First-principles data

Within r²SCAN+rVV10, Fe2SeS2 [Cc] is found to have a volume per atom of 21.5 Å^3/atom.

Rb2NH2Cl [Pmn2_1, No. 31] was studied in r²SCAN+rVV10, where its volume per atom equals 19.1 Å^3/atom.

Within r2SCAN, AlNiSrSi2 [P4/nmm, No. 129] is found to have a volume per atom of 17.6 Å^3/atom.

Ga3Bi5 [P3m1] was studied in r²SCAN+rVV10, where its volume per atom equals 32.6 Å^3/atom.

InMg5Sr [P4/nmm, No. 129] (spin-restricted) was studied in r2SCAN, where its volume per atom equals 26.2 Å^3/atom.

Within r2SCAN, (NO2)Zr6(SO4)5F15 [P1] is found to have a volume per atom of 17.0 Å^3/atom.

Within r²SCAN+U, NbScNi2O6 [R3, No. 146] is found to have a volume per atom of 10.8 Å^3/atom.

Within r²SCAN+U+rVV10, Cu9Si12CO32F6 [P-1, No. 2] is found to have a volume per atom of 12.6 Å^3/atom.

Zn3RhSb3 [Cmcm, No. 63] was studied in r²SCAN+rVV10, where its volume per atom equals 20.8 Å^3/atom.

VSnYS5 [P2_1/m, No. 11] was studied in r²SCAN+rVV10, where its volume per atom equals 20.9 Å^3/atom.

GeIrF8 [C2/c, No. 15] was studied in r²SCAN+rVV10, where its volume per atom equals 12.1 Å^3/atom.

Within r²SCAN+U, Mn2Y2O5 [Pnnm, No. 58] is found to have a volume per atom of 13.7 Å^3/atom.

Within r²SCAN+rVV10, SnCdSr [P6_3mc, No. 186] is found to have a volume per atom of 28.6 Å^3/atom.

GaPt4Fe7 [Pmmm, No. 47] was studied in r2SCAN, where its volume per atom equals 13.5 Å^3/atom.

Within HSE06, VMg3O4 [Cmmm, No. 65] is found to have a volume per atom of 9.4 Å^3/atom.

tellurium(VI) oxide [P6/mmm, No. 191] (spin-restricted) was studied in r2SCAN, where its volume per atom equals 14.2 Å^3/atom. As measured, TeO3 (R-3c) has a volume of 11.35 Å³/atom (diffraction).

Within r2SCAN, Ta3AlN6 [Pna2_1, No. 33] is found to have a volume per atom of 11.6 Å^3/atom.

Within r²SCAN+rVV10, SnSi2O5 [P2_1/c, No. 14] is found to have a volume per atom of 15.2 Å^3/atom.

Within r2SCAN, V2Ba2Se5 [Pbam, No. 55] is found to have a volume per atom of 28.3 Å^3/atom.

La2Sr2O5 [Cmcm, No. 63] was studied in r2SCAN, where its volume per atom equals 17.5 Å^3/atom.

Within r2SCAN, AlBe2PN4 [I-4, No. 82] is found to have a volume per atom of 8.4 Å^3/atom.

Ge3S5 [P21/c] was studied in r²SCAN+rVV10, where its volume per atom equals 24.0 Å^3/atom.

Zn2OS [I-42d, No. 122] was studied in r²SCAN+rVV10, where its volume per atom equals 15.1 Å^3/atom.

VLaS4 [P-1, No. 2] was studied in r²SCAN+rVV10, where its volume per atom equals 21.4 Å^3/atom.